With HSE06, we obtain for Ni4AgSe8 (space group F-43m, No. 216) (+0.8% uniaxial strain along [111]) a calculated bandgap of 0.00 eV.
Calculations on tricalcium tungstate (Ca3WO6) (space group Fm-3m, No. 225) (at 3 GPa) with r2SCAN yield a calculated bandgap of 3.25 eV. Experiment gives Ca3WO6 (P21/c) at ambient pressure a band gap of 3.6 eV (powder, diffuse reflectance).
With HSEsol, we obtain for Y4Cu2ZnGa (space group R-3m, No. 166) a calculated bandgap of 0.00 eV.
Calculations on KNaBeGeCl6 (space group R3) (-2% biaxial strain in the (0001) plane) with PBEsol yield a calculated bandgap of 3.96 eV.
Calculations on SnTaMoS6 (space group P3m1, No. 156) (at 1.5 GPa) with M06-SX yield a calculated bandgap of 0.00 eV.
Calculations on ReWCr10 (space group P-1, No. 2) (+2% biaxial strain in the (001) plane) with r2SCAN yield a calculated bandgap of 0.00 eV.
With CAM-B3LYP, we obtain for PbSnTeSe (space group Pmm2, No. 25) (remark: doubtful) a calculated bandgap of 2.80 eV.
With HSE06, we obtain for tantalum pentoxide (Ta2O5) (space group C2/m, No. 12) (remark: doubtful: a label or description may not fit the structure that was computed) a calculated bandgap of 4.60 eV. When Ta2O5 (phase not stated) is measured, the band gap is 3.9 eV.